Au$_2$Ca$_3$Se$_2$ [P$\bar{3}$m1, no. 164] by r²SCAN => magnetic moment 0.00 Bohr magnetons per atom
SrCu9Al4 [R3c] by r²SCAN => bulk elastic modulus 109 GPa
Sn$_5$As$_6$ [R$\bar{3}$m, no. 166] by r²SCAN => mass per unit volume 6.51 g/cm3, formation energy with respect to competing phases 55 meV atom⁻¹, cohesive energy 3.06 eV atom⁻¹, density of states at the Fermi level 0.39 per eV per atom
SnHgAg$_2$SeS$_3$ [Cm, no. 8] by r2SCAN+rVV10 => lowest formation energy of an A$_B$ + B$_A$ antisite defect pair 0.13 eV
η2-AlCu by RPBE => ΔE_CO* (RPBE) -0.36 eV, ΔE_COOH* (RPBE) -0.98 eV, RPBE adsorption energy difference (CO minus COOH) 0.62 eV
CaNiSn2 [Cmcm] by r²SCAN => heat of formation -0.47 eV atom⁻¹
Zn$_2$BeNa$_3$P$_3$ [Cmcm, no. 63], (101)-oriented surface by r²SCAN => specific surface energy 0.70 J/m2
Sn$_3$AlTi$_5$ [Pnma, no. 62] by r²SCAN => mean atomic volume 18.9 Å3/atom
TlLa4AlTiTa4O20 [P-1] by r²SCAN => heat of formation -3.28 eV atom⁻¹
ZnBiO$_2$Cl [P4mm, no. 99] by r²SCAN => magnetic moment 0.00 Bohr magnetons per atom
Y$_8$AlSi$_2$O$_{20}$As [P1, no. 1] by r²SCAN => formation energy with respect to competing phases 30 meV atom⁻¹
OsFe$_3$Mn$_3$N$_7$ [R3, no. 146], no spin by r²SCAN => calculated band gap 0.00 eV
Zr$_2$Th [P6/mmm, no. 191], (11$\bar{2}$2)-oriented surface by r2SCAN+rVV10 => workfunction 3.47 eV
Na$_2$SiO$_3$ [Cc, no. 9] by r²SCAN => mean atomic volume 12.4 Å3/atom; vs measured: Na2SiO3 (Cmc21): volume = 12.58 Å³/atom (diffraction)
Zn$_3$IO$_6$ [R3, no. 146] by r²SCAN => heat of formation -1.05 eV atom⁻¹
HgAu$_7$ [I4/mmm, no. 139] by r²SCAN => magnetic moment 0.00 Bohr magnetons per atom
In$_2$HgGe$_2$Si$_3$As$_4$ [Cc, no. 9] by r²SCAN => mass per unit volume 5.45 g/cm3, formation energy with respect to competing phases 92 meV atom⁻¹, cohesive energy 3.28 eV atom⁻¹
GaCrSiO5 [Pnnm] by HSE => calculated band gap 4.78 eV
Zn$_3$Sr$_3$Te$_2$O$_{12}$ [Ia$\bar{3}$d, no. 230] by r2SCAN+rVV10 => bulk elastic modulus 126 GPa
Ca2TeS [P63/mmc] by r2SCAN+rVV10 => mass per unit volume 3.66 g/cm3, formation energy with respect to competing phases 62 meV atom⁻¹, cohesive energy 4.65 eV atom⁻¹
BiAlO4 [P-421m] by r²SCAN => mean atomic volume 11.2 Å3/atom
SrCa2SnTe4 [Fmm2], interstitial H by r2SCAN, against HSE06's band edges => defect donor level below the conduction band edge 0.82 eV, acceptor CTL w.r.t. VBM 0.59 eV, depth of the deepest CTL from the closest band edge 0.59 eV, formation energy of interstitial H⁺ with the Fermi level at the valence band maximum 1.34 eV
orthorhombic Ho2CoGe6 [Cmce] by r²SCAN => bulk elastic modulus 102 GPa
BaAg2SiS4 [I-42m], neutral S vacancy by HSE => formation energy of a vacancy of the most electronegative species 2.59 eV, vacancy-induced change in total magnetic moment 0.00 μ_B
Cu$_2$NiCa$_2$ [Immm, no. 71] by r²SCAN => magnetic moment 0.00 Bohr magnetons per atom
In4Se3S [P63mc] by r2SCAN+rVV10 => mean atomic volume 28.7 Å3/atom
Nb$_2$O$_5$ [P2$_1$2$_1$2, no. 18] by r²SCAN => mean atomic volume 12.4 Å3/atom; vs measured: Nb2O5 (C2/c): volume = 11.91 Å³/atom (diffraction)
Ru$_2$CaO$_6$ [P$\bar{3}$1m, no. 162] by HSE => calculated smallest direct band-gap energy E$_g$,dir 2.52 eV, calculated band gap with SOC 2.32 eV
FeSi7H6 [P-43m] by r²SCAN => G-modulus 65 GPa, Young's modulus 161 GPa
Al$_2$GaSc$_3$ZnO$_{10}$ [C2/c, no. 15] by r²SCAN => mass per unit volume 4.40 g/cm3, cohesive energy 6.22 eV atom⁻¹
CaCd(SO4)2 [I-4m2], (100) surface by r²SCAN => specific surface energy 0.35 J/m2
YIr3 [P63/mmc] by r²SCAN => mean atomic volume 17.5 Å3/atom